First-principles data

At the r²SCAN level, AlHfV (Imma) shows a mean atomic volume of 17.4 A^3/atom.

According to r²SCAN, AcCaRhZn (Amm2) has a mean atomic volume of 26.1 A^3/atom.

At the r²SCAN level, Au₅Ca₂Cu₅ (Pmmm) shows a mean atomic volume of 17.6 A^3/atom.

At the r²SCAN level, BaCdLaNbO₆ (P1) shows a mean atomic volume of 14.4 A^3/atom.

At the r²SCAN level, Pd2TiSn (P4/mmm) shows a mean atomic volume of 17.0 A^3/atom.

According to r²SCAN, ThIr5 (P6/mmm) has a mean atomic volume of 17.6 A^3/atom. Measurements on it find a volume of 17.48 Å³/atom (diffraction).

At the r2SCAN+U level, Cl₆K₂NpRb (P2₁/c) shows a mean atomic volume of 33.6 A^3/atom.

At the r²SCAN level, BiEu₃O₁₄Pb₄ (R-3m) shows a mean atomic volume of 14.4 A^3/atom.

At the r2SCAN+rVV10 level, Bi₄Pt₃RhSr₂ (P-4m2) shows a mean atomic volume of 25.0 A^3/atom.

At the r2SCAN+rVV10 level, BiCa₃P (C2/m) shows a mean atomic volume of 28.7 A^3/atom.

At the r2SCAN+U level, O₁₂PuTa₃Tl₂ (R-3m) shows a mean atomic volume of 16.3 A^3/atom.

According to r2SCAN+rVV10, BeCl₆GeRb₂ (R3m) has a mean atomic volume of 28.5 A^3/atom.

According to r²SCAN, BaMg6Sn2 (P4/mmm) has a mean atomic volume of 26.6 A^3/atom.

At the r2SCAN+U level, quadruple perovskite Cu₃Fe₄HoO₁₂ shows a mean atomic volume of 10.0 A^3/atom. When Cu3Fe4HoO12 (Im-3) is measured, the volume is 9.78 Å³/atom (300 K, diffraction).

At the r²SCAN level, InSi₂Sr₂ (Cmmm) shows a mean atomic volume of 27.4 A^3/atom.

According to r2SCAN+rVV10, Ac₆CdS₁₄Si₂ (P3) has a mean atomic volume of 25.3 A^3/atom.

According to r2SCAN+rVV10, NSnSr₃ (P6₃/mmc) has a mean atomic volume of 29.2 A^3/atom.

According to r²SCAN, AgSe₃ (I4/mmm) has a mean atomic volume of 21.2 A^3/atom.

According to r²SCAN, Ir₂Ni₂P₃Y₂ (I-4m2) has a mean atomic volume of 15.8 A^3/atom.

According to r2SCAN+rVV10, PtO2 (R-3m) has a mean atomic volume of 11.6 A^3/atom.

According to r²SCAN, Ba₂CuPd₆Sb (C2/m) has a mean atomic volume of 22.5 A^3/atom.

At the r²SCAN level, GaS₈Zr₄ (F-43m) shows a mean atomic volume of 22.1 A^3/atom.

According to r²SCAN, Heusler Pd₂ScSn (Fm-3m) has a mean atomic volume of 17.5 A^3/atom. Measurements on it find a volume of 17.19 Å³/atom (diffraction).

According to r²SCAN, AcK₂O₆Re (Fm-3m) has a mean atomic volume of 16.3 A^3/atom.

At the r²SCAN level, Ta3Cr8Si8 (Pnma) shows a mean atomic volume of 13.2 A^3/atom.

According to r2SCAN+rVV10, Ag₅Br₄Cl₂ (C2/m) has a mean atomic volume of 25.1 A^3/atom.

According to r²SCAN, CRu₂ScSi (Cmcm) has a mean atomic volume of 14.1 A^3/atom.

At the r2SCAN+U+rVV10 level, Br₅CoCsCu (P-1) shows a mean atomic volume of 29.3 A^3/atom.

At the r2SCAN+rVV10 level, Cl₄ErNa (P2/c) shows a mean atomic volume of 26.2 A^3/atom.

According to r2SCAN+rVV10, Te₃ThTl₂ (C2/m) has a mean atomic volume of 36.9 A^3/atom.

According to r²SCAN, CMn₃Nb₃ (I4₁md) has a mean atomic volume of 14.3 A^3/atom.

At the r²SCAN level, AuGa₂Ir₂MnTi₂ (Pmm2) shows a mean atomic volume of 14.8 A^3/atom.